## GaAl3N2P2 (space group Pm)
PBE results
remark: without LO-TO splitting
ω_max(Γ): 620 cm-1

## Mg2SiO4 (space group P-3m1), +3% biaxial strain in the (10-10) plane
PET-OMat-S+D3(BJ) (machine-learned potential) results
remark: without LO-TO splitting
ω_max(Γ): 914 cm-1
measured: unstrained Mg2SiO4 (spinel, Fd-3m): highest zone-centre phonon = 837 cm⁻¹ (powder, micro-Raman)

## ordered MgS0.5Se0.5 (space group P-4m2)
PET-MAD-S 1.6+D3(BJ) (machine-learned potential) results
remark: without LO-TO splitting
ω_max(Γ): 337 cm-1

## Cd2MgTeO6 (space group Fm-3m)
r2SCAN results
remark: without LO-TO splitting
ω_max(Γ): 871 cm-1